r2SCAN meta-GGA gives BaSrCa3Te5 [Cm] a volume of 35.8 Å³ per atom. r²SCAN+D3(BJ)-ATM+SOC predicts that InGa2Al2As5 [I-4m2] has a volume of 23.6 Å³ per atom. rVV10 gives rucklidgeite (PbBi2Te4) a volume of 36.1 Å³ per atom. GGA-PBEsol gives PbTe2 [Pa-3] a volume of 36.9 Å³ per atom. HSE06 hybrid DFT gives Be2SnZn2Te5 [Imm2] a volume of 28.2 Å³ per atom. HSE06 hybrid DFT gives TaPd [P4/nmm] (+1.5% biaxial strain in the (001) plane) a volume of 16.6 Å³ per atom. PET-MAD-S 1.6 (machine-learned potential) predicts that Y2Rh4AlGa3 [Amm2] has a volume of 17.6 Å³ per atom. GGA-PBEsol gives ZnCrF6 [R-3] (-1.2% uniaxial strain along [0001]) a volume of 12.1 Å³ per atom. AM05 predicts that SnSiO4 [P2221] has a volume of 18.2 Å³ per atom. GGA-PBEsol gives KRbMg2As2 [P4mm] a volume of 27.4 Å³ per atom. DFT-LDA gives Hg2SeS [P1] a volume of 23.1 Å³ per atom. Measurements on HgSe (F-43m) find a volume of 28.07 Å³/atom (diffraction). optB88-vdW gives tiemannite (HgSe) a volume of 29.4 Å³ per atom. rSCAN predicts that Ti4RuPtSi4 [C2/m] has a volume of 14.8 Å³ per atom. r2SCAN meta-GGA predicts that KMgBiBr6 [P312] has a volume of 35.4 Å³ per atom. HSE06 hybrid DFT predicts that Au2Ag8InSb [C2/m] (at 5 GPa) has a volume of 17.7 Å³ per atom. HSE06 hybrid DFT predicts that Fr6H2BrCl3 [Cm] (+1.5% biaxial strain in the (100) plane) has a volume of 44.5 Å³ per atom.